Calculated properties

r²SCAN run on h-Al2Ti, +1.8% shear strain between [010] and [100] finished: D(E) averaged from about 0.2 eV below to about 0.2 eV above EF = 0.394 states/eV per atom, strain energy per atom = 1.378 meV per atom, shear stress σs = 1.599 GPa
optB88-vdW run on HfNbTi2O8 [Pmmm], -3.6% biaxial strain in the (001) plane finished: D(E) averaged from about 0.4 eV below to about 0.4 eV above EF = 0.342 states/eV per atom
PBE run on Ni2In3 intermetallic [P-3m1, no. 164], at 8 GPa finished: average volume per atom = 17 Å³/atom; vs measured: Ni2In3 (P-3m1) at ambient pressure: volume = 17.65 Å³/atom (diffraction)
PBE run on PbBaAsI [Pmm2, no. 25] finished: a = 4.503 Å, unit cell dimension b = 5.456 Å, unit-cell edge length c = 8.382 Å, density = 4.405 g cm⁻³, average nearest-neighbour interatomic distance = 3.063 Å
PW91 run on hafnium tungsten molybdenum nitride HfW3Mo2N6 [C2/m, no. 12], at 2 GPa finished: D(E) averaged from about 0.4 eV below to about 0.4 eV above EF = 0.376 states/eV per atom
SevenNet-l3i5 (machine-learned potential) run on B2 CoFe [Pm-3m] finished: average volume per atom = 11 Å³/atom; vs measured: volume = 11.66 Å³/atom (diffraction)
LDA (VWN) run on manganese sulfide Mn2S3 [R-3c, no. 167] finished: D(E) averaged from about 0.2 eV below to about 0.2 eV above EF = 0.644 states/eV per atom, highest spin moment of any atom = 1.931 Bohr magnetons
PBE run on InBN2 [P3m1, no. 156] (remark: doubtful) finished: mean electronic dielectric constant ε∞ = 8.238